AlAs3GaIn (space group P6_3mc)
functional: PET-OMat-S (machine-learned potential)
remark: without LO-TO splitting
top optical phonon: 350 cm-1

B1 zinc oxide
functional: GGA-PBE
remark: without LO-TO splitting
top optical phonon: 210 cm-1
lab value: ZnO (P63mc): highest zone-centre phonon = 552 cm⁻¹ (the silent B1 mode, at 10 K, by inelastic neutron scattering, on a single crystal)

Hf2N4Si (space group Cc)
functional: SevenNet-0 (machine-learned potential)
remark: without LO-TO splitting
top optical phonon: 851 cm-1

HfSnNO (space group R3m)
functional: MACE-MPA-0 (machine-learned potential)
remark: without LO-TO splitting
top optical phonon: 463 cm-1

CuTi (space group P-6m2)
functional: EAM (force field)
remark: doubtful: it relaxed to a cell whose proportions differ from the given one's by over 8%; without LO-TO splitting
top optical phonon: 282 cm-1

β-indium monoselenide, pressure: 1 GPa
functional: MACE-MPA-0+D3(BJ) (machine-learned potential)
remark: without LO-TO splitting
top optical phonon: 227 cm-1
lab value: InSe (P63/mmc) at ambient pressure: highest zone-centre phonon = 227 cm⁻¹ (micro-Raman at room temperature)

Hf3TiO8 (space group P-43m)
functional: r²SCAN
remark: without LO-TO splitting
top optical phonon: 749 cm-1

2H-tungsten diselenide, -0.5% (0001) biaxial strain
functional: DFT-LDA
remark: without LO-TO splitting
top optical phonon: 311 cm-1
lab value: unstrained WSe2 (P63/mmc): highest zone-centre phonon = 310 cm⁻¹ (resonant Raman scattering)

AlB2-type ScB2 (space group P6/mmm)
functional: GGA-PBEsol
remark: without LO-TO splitting
top optical phonon: 773 cm-1

FeLaO6Sc2 (space group R3)
functional: PET-OMat-S (machine-learned potential)
remark: without LO-TO splitting
top optical phonon: 638 cm-1

gallium arsenide, uniaxial [111] strain of -4.5%
functional: PBE+D3(BJ)
remark: without LO-TO splitting
top optical phonon: 283 cm-1
lab value: unstrained GaAs (F-43m): highest zone-centre phonon = 267.5 cm⁻¹ (zone-centre TO phonon)

S4SnTi (space group Imma)
functional: MACE-MPA-0 (machine-learned potential)
remark: without LO-TO splitting
top optical phonon: 322 cm-1

SSeW (space group P-3m1), +3% (0001) biaxial strain
functional: PBE+D3(BJ)
remark: without LO-TO splitting
top optical phonon: 408 cm-1
lab value: SSeW (P3m1): highest zone-centre phonon = 422 cm⁻¹ (film, 1 layer, 10 K, Raman)

ScTa (space group P4/mmm)
functional: MACE-MPA-0 (machine-learned potential)
remark: without LO-TO splitting
top optical phonon: 81 cm-1

FeB2 (space group Pnma), +2% biaxial strain in the (010) plane
functional: r²SCAN
remark: without LO-TO splitting
top optical phonon: 947 cm-1

GeSi7Zr4 (space group C2)
functional: PET-OMat-S (machine-learned potential)
remark: without LO-TO splitting
top optical phonon: 341 cm-1

sulfur (space group P3_121)
functional: PBEsol+D3
remark: without LO-TO splitting
top optical phonon: 423 cm-1
lab value: S (orthorhombic (rhombic), Fddd): highest zone-centre phonon = 473 cm⁻¹ (polycrystal, 300 K, Raman-active Ag internal mode, Raman scattering)

MoSeTe, sheet, +1.2% biaxial strain in its plane
functional: GGA-PBEsol
remark: without LO-TO splitting
top optical phonon: 324 cm-1

S2SeSn3 (space group P-3m1)
functional: r²SCAN
remark: without LO-TO splitting
top optical phonon: 224 cm-1

C5Hf8 (space group R-3m)
functional: SevenNet-l3i5 (machine-learned potential)
remark: without LO-TO splitting
top optical phonon: 642 cm-1

Zn2SSe (space group P-4m2)
functional: r²SCAN
remark: without LO-TO splitting
top optical phonon: 285 cm-1

Ga3Al3NAs5 (space group Pmm2)
functional: MACE-MPA-0 (machine-learned potential)
remark: without LO-TO splitting
top optical phonon: 385 cm-1

gallium phosphide (space group Pa-3), at the lattice parameters of GaAs
functional: GGA-PBEsol
remark: without LO-TO splitting
top optical phonon: 319 cm-1
lab value: unstrained GaP (zinc blende, F-43m): highest zone-centre phonon = 367 cm⁻¹ (Raman spectroscopy)

AlGaInP3 (space group P3m1)
functional: GGA-PBEsol
remark: without LO-TO splitting
top optical phonon: 435 cm-1

Ag2CoAl (space group P4/mmm), at 6 GPa
functional: rev-vdW-DF2
remark: without LO-TO splitting
top optical phonon: 284 cm-1

LaRbS2 (space group R-3m), uniaxial [0001] strain of +1.6%, laterally clamped
functional: GGA-PBEsol
remark: without LO-TO splitting
top optical phonon: 236 cm-1

KCrAs2S7 (space group C2)
functional: SevenNet-0 (machine-learned potential)
remark: without LO-TO splitting
top optical phonon: 385 cm-1

rock salt potassium fluoride, +3.6% (111) biaxial strain
functional: GGA-PBE
remark: without LO-TO splitting
top optical phonon: 150 cm-1
lab value: unstrained KF (Fm-3m): highest zone-centre phonon = 185.8 cm⁻¹

rhodium (space group P6_3/mmc)
functional: MACE-MPA-0 (machine-learned potential)
remark: without LO-TO splitting
top optical phonon: 226 cm-1

GeO4Si (space group I-4)
functional: GGA-PBE
remark: without LO-TO splitting
top optical phonon: 946 cm-1

AuBiF4 (space group Cmmm)
functional: GGA-PBEsol
remark: without LO-TO splitting
top optical phonon: 408 cm-1

NbNiSi (space group F-43m)
functional: PET-OMAD-S (machine-learned potential)
remark: without LO-TO splitting
top optical phonon: 300 cm-1